Simulation summary

bcc Ba by GGA-PBEsol => density of states N(E) averaged over approximately EF ± 0.2 eV 1.224 states/eV per atom, Fermi velocity averaged over the Fermi surface 3.993 10⁵ m/s, isotropic shear modulus μ (Hill approximation) 6.46 GPa, Hill Young's modulus EH 15.76 GPa, single-crystal elastic constant C11 12.99 GPa, single-crystal elastic constant C12 7.55 GPa; vs experimental value: shear modulus = 4.9 GPa (bcc), Young's modulus = 12.4 GPa (BCC, 298 K), C11 = 12.6 GPa (single crystal), C12 = 8 GPa (single crystal)
rock-salt NbC (space group Fm-3m) by LDA => density of states N(E) averaged over approximately EF ± 0.2 eV 0.353 states/eV per atom, Fermi velocity averaged over the Fermi surface 8.300 10⁵ m/s, isotropic shear modulus μ (Hill approximation) 232.7 GPa, Hill Young's modulus EH 567.1 GPa, single-crystal elastic constant C11 757.4 GPa, single-crystal elastic constant C12 124.9 GPa; vs experimental value: shear modulus = 188 GPa (B1, 300 K), Young's modulus = 580 GPa, C11 = 620 GPa (rock salt, single crystal), C12 = 200 GPa (rock salt, single crystal)
Fe2Pt3Pd3 (space group P4mm, tetragonal) by GGA-PBEsol => cell volume per atom 14.2 A^3/atom
TiGe (space group F-43m, cubic) by HSEsol => calculated lowest direct band-gap energy E_dir 0.636 eV
B2 YZn, +1% biaxial strain in the (111) plane by GGA-PBEsol => frequency of the lowest Γ-point optical mode (negative values denote imaginary frequencies) 137.9 cm⁻¹
ScBi2FeO6 (space group R3, rhombohedral), +1% biaxial strain in the (0001) plane by GGA-PBE => strain perpendicular to the (0001) plane -0.576 %
TaNb (space group Cmmm, orthorhombic), on the lattice of TaW by GGA-PBE => density of states N(E) averaged over approximately EF ± 0.2 eV 1.304 states/eV per atom, Fermi velocity averaged over the Fermi surface 5.674 10⁵ m/s
double perovskite Ba2FeWO6 (space group Fm-3m, cubic), +2% biaxial strain in the (001) plane by r²SCAN+rVV10 => density of states N(E) averaged over approximately EF ± 0.2 eV 0.237 states/eV per atom, spin polarisation in the vicinity of the Fermi level -100 %, highest spin moment of any atom 3.773 μ_B; vs experimental value: unstrained Ba2FeWO6 (I4/m): ordered moment = 3.49 μB (for Fe, 10 K, neutron powder diffraction)
WMoSe4 (space group Pmmn, orthorhombic) by MACE-MPA-0+D3(BJ) (machine-learned potential) (remark: without LO-TO splitting) => highest Γ-point phonon frequency 321 cm⁻¹
L12 Ni3Fe (space group Pm-3m) by GGA-PBEsol => theoretical density 9.086 g/cm3, mean distance to the closest neighbouring atom 2.465 angstrom, cell length a 3.487 angstrom, closest interatomic contact involving nickel 2.465 angstrom; vs experimental value: a = 3.555 Å (L1_2)
RbGe2AsBr2 (space group P-6m2, hexagonal) by r²SCAN => single-crystal elastic constant C44 20.73 GPa, Hill-averaged Poisson ratio 0.310, polycrystalline longitudinal elastic wave velocity vl 3.452 km s⁻¹, polycrystalline transverse sound velocity 1.812 km s⁻¹, ΘD (elastic) 197.9 K
CuBiSe2 (space group Pmmn, orthorhombic), +0.8% biaxial strain in the (010) plane by PBE+D3(BJ) (remark: doubtful) => average in-plane stress (σxx + σyy)/2 (tensile > 0) 0.684 GPa
B2 TiRu (space group Pm-3m, cubic) by GGA-PBE => density of states N(E) averaged over approximately EF ± 0.2 eV 0.264 states/eV per atom, Fermi velocity averaged over the Fermi surface 6.896 10⁵ m/s
Cd3Mn2Te5 (space group R-3m, rhombohedral), spins ferromagnetic by GGA-PBEsol => density of states N(E) averaged over approximately EF ± 0.4 eV 0.440 states/eV per atom, spin polarisation in the vicinity of the Fermi level 1.39 %, highest spin moment of any atom 4.025 μ_B
AuI, two-dimensional (2D) nanosheet by GGA-PBE => E_vac − E_VBM 5.07 eV
double perovskite LiBa2ReO6 (space group Fm-3m, cubic) by MACE-MPA-0 (machine-learned potential) => bulk modulus B0 79 GPa
sinoite (Si2N2O), -2.4% uniaxial strain along [100] by GGA-PBEsol (remark: doubtful) => directionally averaged hole effective mass (harmonic mean) 2.647 mₑ
TiSi (space group Cmmm, orthorhombic), +2% biaxial strain in the (001) plane by SCAN => density of states N(E) averaged over approximately EF ± 0.2 eV 0.571 states/eV per atom, E_strained − E_unstrained 5.641 meV atom⁻¹, average in-plane stress (σxx + σyy)/2 (tensile > 0) 3.100 GPa
HfGe2SiO8 (space group Pm) by GGA-PBEsol => E_f -2.43 eV atom⁻¹
Pd3PtGe2Si2 (space group Pm) by r²SCAN => density of states N(E) averaged over approximately EF ± 0.2 eV 0.242 states/eV per atom
TaNb2N3 (space group P-6m2, hexagonal), +2% uniaxial strain along [11-20] by MACE-MPA-0 (machine-learned potential) => E_strained − E_unstrained 6.876 meV atom⁻¹, tension-positive uniaxial stress 10.03 GPa
cubic Ag2O by LDA => E_f -0.18 eV atom⁻¹; vs experimental value: formation enthalpy = -31.05 kJ/mol (298.15 K)
RuFe2Pt (space group P4/mmm), +0.5% biaxial strain in the (001) plane by GGA-PBEsol => cell length a 3.848 angstrom, cell length c 3.484 angstrom, theoretical density 13.13 g/cm3, mean distance to the closest neighbouring atom 2.595 angstrom, distance from iron to the closest atom in its first coordination shell 2.595 angstrom, d_max from Fe to its first coordination shell 2.721 angstrom
Ge5SiN8 (space group Pm) by GGA-PBE => cell length a 8.040 angstrom, lattice constant b 3.081 angstrom, cell length c 8.055 angstrom, theoretical density 4.831 g/cm3, mean distance to the closest neighbouring atom 1.821 angstrom, angle between the a and c axes of the conventional cell 119.9 deg